Calculated properties

formula, space group, case, method, calculated bandgap energy [eV], experimental value
AgLiF2, P63/mmc, "(11-20) surface, 4.4 Å film", PBEsol, 1.9, -
Mg3SSe2, P3m1, "(11-20) surface, 4.2 Å film", HSE06@PBE, 4.1, -
MgGeAsP, I212121, -, HSE06, 1.8, -
aluminium trichloride, C2/m, "free-standing 2D crystal, 5 layers", PBE0@PBE, 7.4, -
Hf2In2O7, C2/m, "(010) surface, 13.5 Å film", HSE06@PBE, 4.3, -
Ge4STeSe2, Pm, -, B3PW91, 1.7, -
NaKSe, Pnma, "(100) surface, 8.1 Å film", r2SCAN, 2.1, -
CdZnTe2, P3m1, "(11-20) surface, 6.8 Å film", HSE06@PBE, 2.6, -
Nb2O5, Pbam, -, PBEsol, 2.5, Nb2O5 (phase not stated): band gap 3.4 eV (approximate)
BaSrZrPbO6, F-43m, -, HSE06@PBE, 4.2, -
AlGa3In2P6, C2, -, PBE, 1.3, -
orthorhombic germanium(II) selenide, -, "free-standing 2D crystal, 2 layers", PBE0@PBE, 1.9, "GeSe (Pnma): band gap 1.26 eV (nanostructure, 4 layers, diffuse reflectance)"
SnSrS3, Pnma, "(010) surface, 7.7 Å film", LDA, 0.9, -
Al3SbAs2, P3m1, "(11-20) surface, 8.3 Å film", HSE06@PBE, 1.5, -
ordered Mg0.5Zn0.5Se, P63mc, "(10-10) surface, 7.2 Å film", LDA, 2.0, -
TaTi2NbO8, Pmmm, -, HSE06, 0.0, -
SnSSe, Pm, -, HSE06@PBE, 1.4, "SnSSe (alloy, P-3m1): band gap 1.59 eV (nanostructure, diffuse reflectance)"
ZrO2, P42/nmc, "(100) surface, 7.2 Å film", PBEsol, 3.5, "bulk ZrO2 (tetragonal, P42/nmc): band gap 5.8 eV"
gallium monophosphide, -, "(11-20) slab, about 8 Å thick, with As for the outermost P", HSE06@PBE, 2.2, -
CoFe, Cmmm, "(010) surface, 6.0 Å film", PW91, 0.0, "bulk CoFe (phase not stated): band gap 0 eV (metallic, no gap)"
antifluorite Mg2Ge, Fm-3m, "(111) surface, 14.7 Å film", HSE06+D3(BJ), 0.8, "bulk Mg2Ge (Fm-3m): band gap 0.57 eV (0 K, indirect)"
Al3AsSb2, Imm2, "(010) surface, 19.0 Å film", PBE0@PBE, 1.8, -
chalcopyrite CuInS2, I-42d, -, HSE03, 1.0, band gap 1.55 eV (bulk)
CuPt-ordered In0.5Ga0.5P, -, "(11-20) surface, 4.0 Å film", HSE06@PBE, 2.5, "bulk In0.5Ga0.5P (CuPt-ordered, R3m): band gap 1.85 eV (298 K, ordered alloy, smallest gap observed)"
NbTi4N5, I4/m, "(100) surface, 13.5 Å film", r2SCAN, 0.0, -
Zn2MgO3, P3m1, -, PBEsol+U, 1.7, "Zn2MgO3 (alloy, P63mc): band gap 3.99 eV (film, optical transmission)"
W3NbS8, Cm, -, r2SCAN, 0.0, -
silicon(IV) oxide, Cc, -, HSE06@PBE, 7.4, "SiO2 (quartz, P3121): band gap 9.0 eV (approximate)"
Ge3SiC, Cm, -, PBE+D3(BJ), 0.0, -
Ga2AlAs2Sb, Cm, "(010) surface, 6.3 Å film", HSE06, 0.8, -
AlGaIn3Sb5, R3m, "(11-20) surface, 9.0 Å film", HSE06, 1.3, -
MoW2Ge2Si4, Fmm2, "(100) surface, 6.9 Å film", rev-vdW-DF2, 0.0, -